Computed values

MnRe2O8 [P-3m1]
functional: r²SCAN+rVV10
remark: not the ground state
largest spin moment on one atom: 4.279 μB

Sc$_2$V$_2$O$_7$ [C2/m], FM
functional: HSEsol
largest spin moment on one atom: 1.093 μB

Cr3Rh13 [Amm2], at 8 GPa
functional: mBEEF
remark: doubtful
largest spin moment on one atom: 2.544 μB

C12H12Br2Cl2CuN2 [P-1]
functional: r²SCAN+D4
largest spin moment on one atom: 0.547 μB

Ba2LaCo3O7 [P1]
functional: r2SCAN
largest spin moment on one atom: 2.490 μB

W$_2$MoVTe$_8$ [P3m1], +1.5% (0001) biaxial strain, out-of-plane dimension fixed
functional: MS0
largest spin moment on one atom: 1.190 μB

CeGaO3 (cerium gallate) [R-3c]
functional: HSE06
largest spin moment on one atom: 0.978 μB

C$_{12}$H$_{10}$CuN$_{12}$ [P-1], (001) plane strained biaxially by +0.75%
functional: r²SCAN+D4
largest spin moment on one atom: 0.679 μB

Ba2IrCrO6 [Fm-3m]
functional: PBE+U
largest spin moment on one atom: 2.790 μB

MnB$_2$GeO$_6$ [R-3], AFM, alternating (10-11) planes
functional: HSE06
largest spin moment on one atom: 4.516 μB
energy relative to the ferromagnetic start: -1.01 meV per Mn atom

Co$_2$AlInO$_8$ [P-1], at the lattice parameters of Ir$_2$AlInO$_8$
functional: HSE06
largest spin moment on one atom: 0.692 μB

FeCu$_3$C$_6$N$_6$ [P-31m], -1.5% (11-20) biaxial strain, out-of-plane dimension fixed
functional: HSE06
largest spin moment on one atom: 0.923 μB

Cs$_2$CaMn$_2$Te$_4$ [C2/m]
functional: r2SCAN
largest spin moment on one atom: 4.311 μB

BaVI$_4$ [P2/m], two-up, one-down spin sequence
functional: rev-vdW-DF2
largest spin moment on one atom: 2.618 μB
energy relative to the parallel start: -0.910 meV per V atom

CsNaMnH$_6$ [F-43m]
functional: LDA
largest spin moment on one atom: 2.994 μB

NiGaF$_6$ [R-3], AFM, alternating (10-10) planes
functional: PBEsol
largest spin moment on one atom: 0.812 μB
energy relative to the ferromagnetic start: -31.37 meV per Ni atom

KRhF$_6$ [R-3], (10-10) plane strained biaxially by +2%
functional: TM
largest spin moment on one atom: 1.179 μB

Fe7Pb7F34 [C2/m]
functional: HSE06
remark: not the ground state
largest spin moment on one atom: 4.242 μB

CrZn [P4/nmm], ↑↓↑↓ spin order
functional: rMS-RPBEl
largest spin moment on one atom: 0.000 μB

C$_{36}$H$_{22}$Br$_3$N$_{10}$ [P-1], at 0.5 GPa
functional: r²SCAN+D3(BJ)
largest spin moment on one atom: 0.012 μB

TiRhCoGe [R3m], (0001) plane strained biaxially by +0.8%
functional: HSE06
largest spin moment on one atom: 1.772 μB

La2Mn2O5 [Pbam]
functional: PBEsol
largest spin moment on one atom: 2.935 μB

rhombohedral BiFeO$_3$
functional: r2SCAN
largest spin moment on one atom: 3.881 μB
measured: ordered moment 3.7 μB (perovskite, for Fe, neutron diffraction)

Ca3CoNb2O9 [P-3m1]
functional: r2SCAN
largest spin moment on one atom: 2.682 μB

IrPO2F6 [Cmmm]
functional: rev-vdW-DF2
largest spin moment on one atom: 1.203 μB

VO$_2$ [Pnma]
functional: PBEsol
remark: doubtful
largest spin moment on one atom: 0.756 μB

SrCuF$_4$ [I4$_1$/a]
functional: HSE06
largest spin moment on one atom: 0.823 μB

Li3NpS4 [C2/c]
functional: PBEsol+SOC
largest spin moment on one atom: 1.972 μB
largest orbital moment on one atom, in size: 1.746 μB
energy relative to the Fmmm order: -2.861 meV/atom

TiWAl$_{10}$ [P312], (0001) plane strained biaxially by +1%
functional: rVV10
remark: doubtful
largest spin moment on one atom: 0.002 μB

CoCu$_3$ [Pm-3m], ↑↑↓↓ spin order
functional: AM05
largest spin moment on one atom: 1.275 μB
energy relative to the parallel start: 37.72 meV per Co atom

Eu2O2Se [P-3m1], on the lattice of Eu2O2S
functional: HSE06
largest spin moment on one atom: 5.911 μB

FeO [P6$_3$/mmc], all spins aligned parallel
functional: HSE06
remark: doubtful: the run may have ended in a false, metastable or unconverged electronic or spin state
largest spin moment on one atom: 3.724 μB
measured: FeO (Fm-3m): ordered moment 4.03 μB (for Fe, for the composition Fe₀.₉₉O, at 8 K, by neutron diffraction, on a powder)